- Y2Sc3GaN6 (C2/m): r2SCAN meta-GGA GH 109.3 GPa, VRH-averaged elastic modulus E 275.4 GPa
- AgCuIn2 (Pmm2): PET-MAD-S 1.6 (machine-learned potential) GH 20.13 GPa, VRH-averaged elastic modulus E 54.83 GPa, polycrystalline Poisson's ratio ν (Hill average) 0.362, longitudinal wave velocity of the polycrystalline aggregate 3.263 km s⁻¹, speed of sound (shear waves, polycrystal) 1.519 km s⁻¹, Debye temperature from elastic constants 190.6 K
- Zn2NiO3 (P-3m1): DFT (PBE) GH 62.78 GPa, VRH-averaged elastic modulus E 168.0 GPa, C11 264.1 GPa, C12 134.9 GPa, C13 123.9 GPa, C33 265.8 GPa
- NbAlB4 (Pmmm): PET-OMat-S (machine-learned potential) GH 146.1 GPa, VRH-averaged elastic modulus E 363.1 GPa
- Sn2AuAg5 (Amm2): PET-OMat-S (machine-learned potential) GH 16.78 GPa, VRH-averaged elastic modulus E 47.01 GPa
- stannite copper zinc germanium sulfide: r2SCAN meta-GGA GH 37.10 GPa, VRH-averaged elastic modulus E 96.92 GPa, C11 113.8 GPa, C12 68.95 GPa, C13 67.67 GPa
- ordered In1.5Al0.5O3 (R3): SevenNet-l3i5 (machine-learned potential) GH 71.65 GPa, VRH-averaged elastic modulus E 187.7 GPa, C11 294.2 GPa, C12 143.7 GPa, C13 99.97 GPa, C33 227.6 GPa
- MoZrTiSi6 (P2): PET-MAD-S 1.6 (machine-learned potential) GH 122.3 GPa, VRH-averaged elastic modulus E 289.8 GPa, polycrystalline Poisson's ratio ν (Hill average) 0.185, longitudinal wave velocity of the polycrystalline aggregate 7.838 km s⁻¹, speed of sound (shear waves, polycrystal) 4.873 km s⁻¹, Debye temperature from elastic constants 656.4 K
- AsAl2BN4 (Pm): PET-OMat-S (machine-learned potential) GH 60.46 GPa, VRH-averaged elastic modulus E 163.0 GPa, polycrystalline Poisson's ratio ν (Hill average) 0.348, longitudinal wave velocity of the polycrystalline aggregate 7.886 km s⁻¹, speed of sound (shear waves, polycrystal) 3.810 km s⁻¹, Debye temperature from elastic constants 596.7 K
- Pd2Zn3 (P4/mmm): PET-OMat-S (machine-learned potential) GH 34.20 GPa, VRH-averaged elastic modulus E 93.28 GPa, C11 159.4 GPa, C12 82.23 GPa, C13 107.8 GPa, C33 118.2 GPa
- rhombohedral LaAlO3 (R-3c): SevenNet-l3i5 (machine-learned potential) (remark: doubtful: the cell is unstable against strain in DFT) GH 91.26 GPa, VRH-averaged elastic modulus E 234.6 GPa, C11 314.2 GPa, C12 139.8 GPa, C13 91.93 GPa, C33 365.7 GPa; vs measured: C11 = 337 GPa (Brillouin scattering and ultrasound), C12 = 151 GPa (Brillouin scattering and ultrasound), C13 = 93 GPa (Brillouin scattering and ultrasound), C33 = 411 GPa (Brillouin scattering and ultrasound)
- Ti4S5TeSe2 (Cm): PET-OMat-S (machine-learned potential) GH 21.63 GPa, VRH-averaged elastic modulus E 55.20 GPa, polycrystalline Poisson's ratio ν (Hill average) 0.276, longitudinal wave velocity of the polycrystalline aggregate 4.144 km s⁻¹, speed of sound (shear waves, polycrystal) 2.304 km s⁻¹, Debye temperature from elastic constants 274.1 K
- CoIrMn2 (C2/m): PET-OMat-S (machine-learned potential) (remark: not the ground state) GH 124.2 GPa, VRH-averaged elastic modulus E 279.1 GPa, polycrystalline Poisson's ratio ν (Hill average) 0.123, longitudinal wave velocity of the polycrystalline aggregate 4.758 km s⁻¹, speed of sound (shear waves, polycrystal) 3.119 km s⁻¹, Debye temperature from elastic constants 447.6 K
- columbite-type tin dioxide: rigid-ion Morse (force field) GH 110.4 GPa, VRH-averaged elastic modulus E 281.5 GPa, energy difference ΔE vs. the rutile-type polymorph 21.98 meV atom⁻¹, polycrystalline Poisson's ratio ν (Hill average) 0.275, longitudinal wave velocity of the polycrystalline aggregate 7.107 km s⁻¹, speed of sound (shear waves, polycrystal) 3.960 km s⁻¹; vs measured: SnO2 (P42/mnm): Young's modulus = 262 GPa (single crystal, Voigt-Reuss-Hill average of ultrasonic elastic constants), Poisson's ratio = 0.29 (298 K), transverse speed of sound = 3.75 km/s (polycrystal, ultrasonic); SnO2 (cassiterite (rutile structure), P42/mnm): shear modulus = 101.8 GPa (298 K, isotropic average); SnO2 (cassiterite, P42/mnm): longitudinal speed of sound = 6.95 km/s
- Ti3SiC4 (P-43m): GFN1-xTB (tight binding) GH 43.14 GPa, VRH-averaged elastic modulus E 119.5 GPa, C11 220.7 GPa, C12 148.7 GPa, C44 48.67 GPa
- Y4PSe3 (Pm-3m): SevenNet-l3i5 (machine-learned potential) GH 32.33 GPa, VRH-averaged elastic modulus E 86.00 GPa, C11 190.6 GPa, C12 31.18 GPa, C44 15.82 GPa